DFT results

Formula  Space group  System  Functional  Remark  Result  experiment
Bi1 Sb1 Te3  Pmn21, no. 31  ultrathin sheet, 1-layer  r²SCAN+D3(BJ)  -  formation energy -0.1 eV per atom  -
Mg1 Pt1 Sc1 (001) surface  Pnma, no. 62  thickness t = 12.4 Å  DFT (LDA)  -  density of states within about 0.2 eV of the Fermi level 0.696 states/eV per atom  -
Al16 Pt7 Ti6  Fm-3m, no. 225  Pd substitutional on Pt (Pd_Pt) (site 1 of 2), sublattice concentration 1/7  DFT (LDA)  -  substitution energy 0.7 eV  -
Ag1 Cu1 La1 Y1 (110) surface  P4mm, no. 99  thickness t = 7.5 Å  DFT-PBEsol  -  surface energy 1.0 J/m²  -
In2SiO5  P-1  -  DFT-HSE06  -  lattice constant a 6.288 Å; lattice constant b 7.692 Å; lattice constant c 8.612 Å  -
Mo1 Ti3  Fm-3m, no. 225  -  AM05  -  net magnetic moment 0.0 μB per atom  -
Mo1 N1 Ta1 (010) surface  Cm, no. 8  thickness t = 7.3 Å  DFT (LDA)  doubtful: it includes the strain energy of another functional's geometry  surface energy 3.1 J/m²  -
TaAl  I41/amd  Ge substituting for Al, 1 in 18  rMS-RPBEl  -  density of states within about 0.4 eV of the Fermi level 0.583 states/eV per atom  -
gallium vanadate (GaVO4)  Cmcm, no. 63  -  r²SCAN-L  -  computed widest gap near the Fermi level 3.235 eV; computed gap between filled and empty levels 3.235 eV  -
thulium (Tm)  -  (001)-oriented film, approximately 8 Å thick, with La on the outermost Tm sites  DFT-r2SCAN  doubtful: the cell isn't fully relaxed  density of states within about 0.2 eV of the Fermi level 2.137 states/eV per atom; spin polarisation near the Fermi level -57.76 %; largest spin moment on one atom 2.030 μB  -
Nb1 Ni1 P2  P63/mmc, no. 194  -  DFT-PBEsol  -  bulk modulus 198 GPa  -
silver indium telluride (AgInTe2)  P3m1, no. 156  (11-20) slab, thickness t = 9.1 Å  DFT-PBEsol  -  mean distance to the nearest neighbour 2.730 Å; distance between the film's outermost nuclei 7.956 Å; shortest distance between two atoms 2.662 Å  -
Cl6 In2 Na1 Sc1  R3, no. 146  neutral vacancy on the In sublattice (V_In) (site 1 of 2), 30-atom host supercell, chemical potentials taken from the elemental phases  DFT-PBEsol  -  formation energy 1.3 eV  -
BaPd4B  Pnma  (001) surface, 6.0 Å film  v2-sregTM  -  density of states within about 0.2 eV of the Fermi level 0.336 states/eV per atom  -
Al3 Cu1 Nb2  P63/mmc, no. 194  -  PET-OMat-S (machine-learned potential)  -  elastic constant C44 91.12 GPa; Poisson's ratio (Hill average) 0.217  -
Ag5 In3  Cmmm, no. 65  Cd substitutional on In (Cd_In) (next to 8 Ag and 4 In), sublattice concentration 1/12  DFT-HSE06  -  density of states within about 0.4 eV of the Fermi level 0.255 states/eV per atom  -
S5 Se1 Zn6  C222, no. 21  Ag substitutional on Zn (Ag_Zn) (next to 4 S), sublattice concentration 1/12  BEEF-vdW  -  computed widest gap near the Fermi level 1.778 eV; computed gap between filled and empty levels 0.000 eV  -
Ir3 Ta1  R-3m, no. 166  -  DFT-PBEsol  -  bulk modulus 355 GPa  -
Co7 Rh3  Amm2, no. 38  -  SevenNet-l3i5 (machine-learned potential)  -  bulk modulus 186 GPa  -
Al2 Cu1 I1 Se3 (010) surface  Cm, no. 8  thickness t = 9.7 Å  r²SCAN+D3(BJ)-ATM  -  ionization potential 5.2 eV  -
F3 K1 Li2 (100) surface  I4/mmm, no. 139  thickness t = 7.5 Å  DFT-PBEsol  -  electron affinity 1.0 eV  -
Sc1 Si1 Zr1  P4/nmm, no. 129  -  DFT-r2SCAN  -  density of states within about 0.2 eV of the Fermi level 0.643 states/eV per atom  -
NbIr  P4/mmm  Cd substituting for Nb, 1 in 16  DFT (LDA)  -  density of states within about 0.4 eV of the Fermi level 0.816 states/eV per atom  -
Y3CuO6  P-1  Er substituting for Y (6-fold site), 1 in 9  DFT-HSE06  -  computed gap between filled and empty levels 2.088 eV; net spin moment of the cell 3 μB; largest spin moment on one atom 2.951 μB  -
bismuth niobate (BiNbO4)  P-1, no. 2  -  DSH  -  computed widest gap near the Fermi level 4.585 eV; computed gap between filled and empty levels 4.585 eV  optical gap = 3.36 eV (at an unstated temperature, by diffuse reflectance, on a polycrystal)
C3 Hf1 N2 Y4  Cm, no. 8  -  PET-OMat-S (machine-learned potential)  -  formation energy -0.9 eV per atom  -
ordered WAl0.5Ga0.5Se4  Cm, no. 8  -  DFT-r2SCAN  -  formation energy -0.5 eV per atom  -
Cu1 In1 Mg2 S4  I-42m, no. 121  Bi substitutional on S (Bi_S), sublattice concentration 1/16  DFT-r2SCAN  -  computed widest gap near the Fermi level 0.467 eV; computed gap between filled and empty levels 0.000 eV  -
plutonium monophosphide (PuP)  Fm-3m, no. 225  As substitutional on P (As_P), sublattice concentration 1/16  DFT-r2SCAN  doubtful: the cell isn't fully relaxed  substitution energy -0.5 eV  -
Ga1 In6 N7  I-4m2, no. 119  Al substitutional on In (Al_In) (site 3 of 3), dopant: Al, 16.7%  DFT-r2SCAN  -  lattice constant a 3.406 Å; lattice constant c 34.06 Å; mean distance from the doped site to its 4 nearest neighbours 1.942 Å; change in volume per atom -5.554 %  -
Y5Si3  P63/mcm  Ni substituting for Si, 1 in 12  HSE12  -  density of states within about 0.4 eV of the Fermi level 0.437 states/eV per atom  -
ordered Sn0.5Ge0.1875Si0.3125  Pm, no. 6  As substitutional on Si (As_Si) (site 3 of 5), sublattice concentration 1/10  DFT-r2SCAN  -  density of states within about 0.4 eV of the Fermi level 0.137 states/eV per atom  -